Calculated properties

[PBEsol] VMoN2(11-20) (P-6m2, #187), 4.2 Å thick film: work function φ = 4.39 eV
[r2SCAN+rVV10] VNi3Te8 (C2/m, #12), two-dimensional crystal, 1L nanosheet: work function φ = 4.88 eV
[PBE] fcc Ru(111), 13.2 Å thick film: work function φ = 4.97 eV [experiment: Ru (hcp, P63/mmc): work function 4.71 eV (298 K)]
[WC] BaFe2PAs(100) (I4mm, #107), 7.7 Å thick film (remark: doubtful): work function φ = 3.39 eV
[r2SCAN] Li3Al2(0001) (R-3m, #166), 9.4 Å thick film: work function φ = 4.24 eV
[PBEsol] Fe2CoNi (Pmmm), (110) surface, 8.1 Å film: work function φ = 5.02 eV
[PBEsol] TaWO4(010) (Cmmm, #65), 3.5 Å thick film: work function φ = 5.16 eV
[PBE] FeB-type YNi(001), 5.4 Å thick film: work function φ = 2.98 eV
[PBE] NbH(001) (I4/mmm, #139), 5.9 Å thick film: work function φ = 3.80 eV
[PBE] Au(111), 4.7 Å thick film: work function φ = 5.55 eV [experiment: work function 5.5 eV ((111) face, two-photon photoemission)]
[PBE] Li2CuGe(110) (F-43m, #216), 4.2 Å thick film: work function φ = 3.19 eV
[PBE] ZrTiN2 (R-3m), (11-20) surface, 9.4 Å film: work function φ = 2.75 eV